DFT results

With PBE+D3(BJ), we obtain for CuMgO2 (space group #187) a largest local spin magnetic moment μ_spin of 0.212 μB. Calculations on TiFe2Co (space group #38) with DFT-PBE yield a mean atomic volume of 12.3 Å^3/atom. With DFT (LDA), we obtain for SrAl2ZrO6 (space group #121) an electron effective mass m* of 1.30 m₀. With DFT-r2SCAN, we obtain for Ni4Mg3Si3 (space group #6) (on the lattice of Ni4Cd3Si3) a density of states within about 0.2 eV of the Fermi energy of 0.257 states/eV per atom. Calculations on 3R-molybdenum disulphide with PBE+D3(BJ) yield a unit-cell parameter a of 3.152 Å, a unit-cell parameter c of 17.96 Å, a density of 5.161 g/cm³, a mean NN distance of 2.399 Å, a smallest first-neighbour distance of molybdenum of 2.398 Å and a longest Mo bond length in the first coordination shell of 2.399 Å. In experiments on MoS2 (R3m), a = 3.163, c = 18.37 Å (diffraction) and the density is 5.0098 g/cm³ (3R, single crystal). Calculations on Ti2SSeTe2 (space group P3m1) with PBE+D3(BJ) yield a density of 5.709 g/cm³, a mean NN distance of 2.584 Å, a unit-cell parameter a of 3.549 Å and a unit-cell parameter c of 24.64 Å. Calculations on LuYZrTa (space group #25) (-2.25% biaxial strain in the (001) plane, other dimensions held) with DFT-PBEsol yield a density of states within about 0.2 eV of the Fermi energy of 0.968 states/eV per atom, a Fermi-surface average of vF of 2.663 10⁵ m/s, a total energy per atom referenced to zero strain of 15.87 meV/atom and a ⟨σ∥⟩ (tension positive) of -4.697 GPa. With DFT-PBE, we obtain for SiO2 (space group I41/amd) a ΔEf of -2.57 eV per atom. Measurements on SiO2 (α) find a formation enthalpy of -910.7 kJ/mol (single crystal, 298.15 K, calorimetry). With PET-OMat-S (machine-learned potential), we obtain for NbMoN2 (space group #156) a bulk modulus of 239 GPa. Calculations on LiAgGa2 (space group Fm-3m) (on the lattice of LiPdGa2) with DFT (LDA) yield a density of states within about 0.2 eV of the Fermi energy of 0.261 states/eV per atom and a Fermi-surface average of vF of 11.38 10⁵ m/s. Calculations on CoPd (space group #221) with DFT-r2SCAN yield a density of states within about 0.2 eV of the Fermi energy of 0.788 states/eV per atom, a Fermi-surface average of vF of 3.957 10⁵ m/s, a degree of spin polarisation around EF of -75.68 % and a largest local spin magnetic moment μ_spin of 2.140 μB. Measurements on CoPd (phase not stated) find an ordered moment of 1.97 μB (for Co, neutron diffraction). Calculations on Na2AgAl3O6 (space group C2/c) with r²SCAN+D3(BJ) yield an electron effective mass m* of 0.46 m₀. Calculations on CuGe2 (space group I4/mcm) (started as I4/mcm) with PET-OMat-S (machine-learned potential) yield a ΔE relative to Fmmm of 0.150 meV/atom. Calculations on ZrSnSSe3 (space group #156) (+2% biaxial strain in the (0001) plane) with HSE06@PBE yield a computed Eg (direct) of 1.855 eV. Calculations on ZrTaSiN (space group R3m) with DFT (LDA) yield a mean atomic volume of 14.1 Å^3/atom. With HSE06@PBE, we obtain for AlPS4 (space group P-42c) a computed band gap Eg of 3.52 eV. With HSE06@PBE, we obtain for an atomically thin sheet of SnSSe (remark: doubtful) an IP of 6.45 eV. With DFT-PBEsol, we obtain for LaNbO4 (lanthanum niobate) (space group #31) a density of 5.360 g/cm³, a mean NN distance of 2.019 Å, a unit-cell parameter a of 3.652 Å, a unit cell dimension b of 9.425 Å, a unit-cell parameter c of 5.324 Å and a La-site bond length averaged over the 7 nearest neighbours of 2.592 Å. Measurements on LaNbO4 (monoclinic, C2/c) find a density of 5.906 g/cm³ (powder, X-ray density, XRD unit cell). Calculations on GaAs (gallium arsenide) (space group #194) with GFN1-xTB (tight binding) yield a mean atomic volume of 19.8 Å^3/atom. Experiment gives GaAs (F-43m) a volume of 22.59 Å³/atom (diffraction). With optB88-vdW, we obtain for MnAgAl4 (space group #139) a net magnetization of 0.18 μ_B/atom. With DFT (LDA), we obtain for MgZn (space group #187) (+0.75% biaxial strain in the (0001) plane) a mean atomic volume of 17.2 Å^3/atom. With DFT (LDA), we obtain for Cr3Te (space group #225) a density of states within about 0.2 eV of the Fermi energy of 1.221 states/eV per atom, a degree of spin polarisation around EF of 45.29 % and a largest local spin magnetic moment μ_spin of 1.397 μB. Calculations on Ge3Si (space group #156) with LAK yield a computed Eg (direct) of 0.878 eV. With DFT-r2SCAN, we obtain for Au3Zn2 (space group #166) a computed band gap Eg of 0.00 eV.